DFT results

1. CdVO3 in Cmcm: WC total magnetic moment per atom 0.20 μ_B/atom; vs observed: CdVO3 (Pnma): net moment = 0.2 μB/atom (roughly, at 2 K, by SQUID magnetometry, on a polycrystal)